How well do first-principles methods describe Na3As-type K3As?

### Lattice constant c
| source | value | notes |
|---|---|---|
| HSE06 | 10.29 Å | calculated |
| PBE | 10.38 Å | calculated |
| lab | 10.222 Å | Na3As type |

### Lattice constant a
| source | value | notes |
|---|---|---|
| PBE | 5.865 Å | calculated |
| HSE06 | 5.811 Å | calculated |
| lab | 5.78 Å | D0_18 |
| lab | 5.794 Å | Na3As type |

### Formation energy
| source | value | notes |
|---|---|---|
| PBE | -0.334 eV/atom | calculated |
| HSE06 | -0.363 eV/atom | calculated |
| lab | -190 kJ/mol, or -0.48 eV/atom | formation enthalpy, 298 K, thermochemical tables |

### Density
| source | value | notes |
|---|---|---|
| HSE06 | 2.12 g/cm³ | calculated |
| PBE | 2.064 g/cm³ | calculated |
| lab | 2.14 g/cm³ | hexagonal, calculated density |

### Volume
| source | value | notes |
|---|---|---|
| BEEF-vdW | 40.01 Å³/atom | calculated |
| PET-OMat-S (machine-learned potential) | 38.69 Å³/atom | calculated |
| PBE | 38.61 Å³/atom | calculated |
| LDA | 33.98 Å³/atom | calculated |
| PET-OMAD-S (machine-learned potential) | 36.49 Å³/atom | calculated |
| HSE06 | 37.63 Å³/atom | calculated |
| r2SCAN | 37.21 Å³/atom | calculated |
| PBEsol | 36.55 Å³/atom | calculated |
| lab | 36.99 Å³/atom | diffraction |